First-principles data

Crystal; Functional; Result; experiment
beta-NaFeO2-type lithium gallium sulfide; rev-vdW-DF2; "lattice parameter a 6.550 Å; lattice parameter b 7.852 Å; unit-cell edge length c 6.261 Å"; a = 6.513, b = 7.863, c = 6.218 Å (orthorhombic Pna21, single crystal, X-ray diffraction, on the paper's own axes)
cubic GaV₄Se₈; BLYP; lattice parameter a 10.496 Å; a = 10.135 Å (diffraction)